Calculated properties

crystal  space group  system  functional  remark  result  measured
Ti2Pt2GeC  R3m  -  EV93  -  electron effective mass m* 0.46 m_0  -
Sr2PtSe  R-3m  -  PBEsol  -  calculated band-gap energy 1.07 eV  -
Li3MoO3F3  R3  -  r2SCAN  -  mean atomic volume 10.2 Å³ per atom  -
Cs5K3S2Se2  Cm  -  PET-OMAD-S (machine-learned potential)  -  transverse sound velocity vt of the polycrystalline aggregate 1.256 km s⁻¹; Debye temperature from elastic wave velocities 121.5 K  -
Hf2PdAg  P4/mmm  -  MACE-MPA-0 (machine-learned potential)  -  bulk modulus 125 GPa  -
rhombohedral perovskite KNbO3  -  -0.5% biaxial strain in the (10-10) plane  r2SCAN  -  unit cell dimension c 6.948 Å; mass density 4.607 g/cm3; mean nearest-neighbor separation 2.064 Å; smallest first-neighbour distance of oxygen 1.879 Å; maximum first-shell bond length around oxygen 2.175 Å; out-of-plane strain ε⊥ for the (10-10) orientation 0.746 %  unstrained KNbO3 (perovskite type): density = 4.62 g/cm³ (X-ray cell volume)
NiSnGe  F-43m  -  HSE06  -  mean atomic volume 17.6 Å³ per atom  -
Li3Te2  P-3m1  -  PET-OMAD-S (machine-learned potential)  without LO-TO splitting  highest-frequency Γ mode without LO–TO splitting 325 cm⁻¹  -
La2CaAl  P4mm  -  MACE-MPA-0 (machine-learned potential)  without LO-TO splitting  highest-frequency Γ mode without LO–TO splitting 201 cm⁻¹  -
PbCd2SeTe2  Cm  -1.5% uniaxial strain along [010]  r2SCAN  without LO-TO splitting  highest-frequency Γ mode without LO–TO splitting 181 cm⁻¹  -
Bi4O4TeS  Cmmm  -  r2SCAN  -  enthalpy of formation -0.98 eV per atom  -
LaZnGe  Imma  -  rev-vdW-DF2  -  density of states within about 0.2 eV of the Fermi energy 0.662 states/eV per atom  -
VFeCoGa  F-43m  -0.8% biaxial strain in the (001) plane  SCAN  -  density of states within about 0.2 eV of the Fermi energy 0.524 states/eV per atom; average vF 2.048 10⁵ m/s; spin polarization around the Fermi energy 83.13 %; maximum spin magnetic moment on a single atom 0.905 μ_B  -
bromellite (BeO)  -  -1.5% uniaxial strain along [0001]  PBEsol  -  strain energy per atom 2.297 meV per atom; longitudinal stress in uniaxial tension (+) or compression (−) -6.761 GPa  -
AsNO  P-4  -  PBEsol  without LO-TO splitting  highest-frequency Γ mode without LO–TO splitting 917 cm⁻¹  -
LiAgIn2S4  I-4  -  WC  -  calculated direct band gap 1.191 eV  -
In2Ga3AsP4  Imm2  -  PBEsol  -  orientationally averaged effective hole mass (harmonic average) 0.144 m_0; VRH shear modulus G 40.68 GPa; polycrystalline Young's modulus (Hill) 103.0 GPa; Poisson's ratio (Voigt–Reuss–Hill average) 0.267; empirically estimated Vickers hardness 6.142 GPa  -
TiN  P-62m  -  TPSS  -  calculated band-gap energy 0.00 eV  TiN (phase not stated): band gap = 0 eV (metallic, no gap)
W4C3  Cmmm  -  r2SCAN+SOC  -  calculated band-gap energy 0.00 eV  -
NiGaP  F-43m  -  PBEsol  -  single-crystal elastic constant C44 43.38 GPa; Poisson's ratio (Voigt–Reuss–Hill average) 0.392; longitudinal wave speed cL in a polycrystal 5.338 km s⁻¹; transverse sound velocity vt of the polycrystalline aggregate 2.247 km s⁻¹; Debye temperature from elastic wave velocities 315.2 K  -
MgAl2S4  P-42m  -  r2SCAN  -  mean electronic dielectric constant ε∞ 4.191; n∞ (orientational average) 2.047; birefringence Δn (ne − no) -0.069  -
CsRbGeBr4  I4mm  +2% biaxial strain in the (110) plane  PBEsol  -  mean atomic volume 37.4 Å³ per atom  -
Sr2ZrAlO6  Fm-3m  -  r2SCAN  -  ρ(300 K) 33.8 μΩ-cm  -
K4CdAs2  R-3m  -  PET-OMAD-S (machine-learned potential)  -  mean atomic volume 37.4 Å³ per atom  volume = 38.42 Å³/atom (diffraction)